Q: What does HSEsol give for zinc-blende InAs (F-43m) (+2% uniaxial strain along [111], other dimensions held)?
A: The calculated band gap is 0.20 eV.
Experimentally, unstrained InAs (zinc blende, F-43m) has a band gap of 0.42 eV.